Simulation summary

Experimentally, unstrained BaFeO3 (cubic perovskite, Pm-3m) has a saturation moment per atom of 0.7 μB (powder, in a saturating field, magnetisation). Calculations on BaFeO3 (P6_3/mmc, No. 194) (+6.75% shear strain between [1-100] and [11-20]) with DFT-r2SCAN yield a magnetic moment of 0.4 μB per atom.

Calculations on Gd3Fe2Pt5Sb4 (C2/m) with PBE+U yield a magnetic moment of 1.9 μB per atom.

Calculations on VMnAg5 (Cm, No. 8) (+3.38% shear strain between [010] and [001]) with DFT-PBEsol (remark: not the ground state) yield a magnetic moment of 0.9 μB per atom.

Calculations on Hf2TiVO8 (P2) with WC yield a magnetic moment of 0.1 μB per atom.

In experiments on LuFe2O4 (R-3m), the net moment is 0.414 μB/atom (a saturated moment, from the magnetisation). With HSEsol, we obtain for LuFe2O4 (R-3m) (spins ferromagnetic) a magnetic moment of 1.3 μB per atom.

With DFT-PBEsol, we obtain for Fe9Co5Ni2 (P4/mmm, No. 123) (-3.6% uniaxial strain along [100]) a magnetic moment of 2.1 μB per atom.

With DFT-PBE, we obtain for Sc2TiFe2Ge3 (Cmcm) a magnetic moment of 0.0 μB per atom.

Calculations on ZnCdCu2F8 (I422, No. 97) with DFT-r2SCAN yield a magnetic moment of 0.2 μB per atom.

Calculations on YCoAl9 (P6_3/mmc, No. 194) with DFT-PBE yield a magnetic moment of 0.0 μB per atom.

Calculations on CoNiSi2 (P4/mmm, No. 123) (on the lattice of CoPtSi2) with DFT-r2SCAN yield a magnetic moment of 0.2 μB per atom.

With DFT-PBE, we obtain for Y2V2Rh3Al7 (Cmcm) a magnetic moment of 0.2 μB per atom.

With DFT-r2SCAN, we obtain for Ta4Co7Ge6 (Im-3m, No. 229) a magnetic moment of 0.5 μB per atom.

With revPBE, we obtain for CoPtNi2 (Pmmm, No. 47) a magnetic moment of 0.9 μB per atom.

With DFT-PBE, we obtain for Ru4GePb (P-6, No. 174) a magnetic moment of 0.1 μB per atom.

Calculations on CdNi2F8 (I422) with PBE+U yield a magnetic moment of 0.2 μB per atom.

With DFT-r2SCAN, we obtain for a sheet of SnV2S6 a magnetic moment of 0.2 μB per atom.

Calculations on RhCo3 (Cmmm) with DFT-PBE yield a magnetic moment of 1.4 μB per atom.

With PBE+D3(BJ), we obtain for MoVS3Se (P3m1) (-2.4% biaxial strain in the (0001) plane) a magnetic moment of 0.1 μB per atom.

Calculations on half-Heusler CePtBi with DFT-PBE yield a magnetic moment of 0.3 μB per atom.

Calculations on CdMnTe2 (P3m1) with DFT-r2SCAN (remark: not the ground state) yield a magnetic moment of 1.2 μB per atom.

Calculations on Co3Ni2Cu3Al8 (Pmm2, No. 25) (at 20 GPa) with DFT (LDA) (remark: doubtful: the smearing may have much effect on the result) yield a magnetic moment of 0.0 μB per atom.

With revPBE, we obtain for FePt2Ni (P-6m2, No. 187) a magnetic moment of 1.0 μB per atom.

Calculations on TiVS3Se (P3m1, No. 156) (on the lattice of TiMoS3Se) with LDA (VWN) yield a magnetic moment of 0.1 μB per atom.

With DFT-r2SCAN, we obtain for zinc manganese oxide (I4_1/a, No. 88) (remark: not the ground state) a magnetic moment of 1.1 μB per atom.